Simulation summary

Compound  Symmetry  Case  Functional  Result  experimental value
SnGe3Si6  Imm2  -3% biaxial strain in the (100) plane  PET-MAD-S 1.6 (machine-learned potential)  minimum optical phonon frequency ω_min at the Γ point (imaginary modes negative) 55.98 cm^-1  -
Al3P2As  P3m1  +0.75% biaxial strain in the (0001) plane  r2SCAN meta-GGA  strain energy 1.416 meV/atom; average in-plane stress (tensile positive) 1.418 GPa  -
Ba4Cl3FAt4  I-42m  -  PET-MAD-S 1.6+D3(BJ) (machine-learned potential)  elastic tensor component C44 10.31 GPa; Hill-averaged Poisson ratio 0.338  -
BaMgBiF  P4/nmm  under biaxial strain of -1% in the (001) plane  WC  theoretical E_gap 0.98 eV  unstrained BaMgBiF (LaOAgS-type (1111) tetragonal, P4/nmm): band gap = 0.9 eV (powder, diffuse reflectance)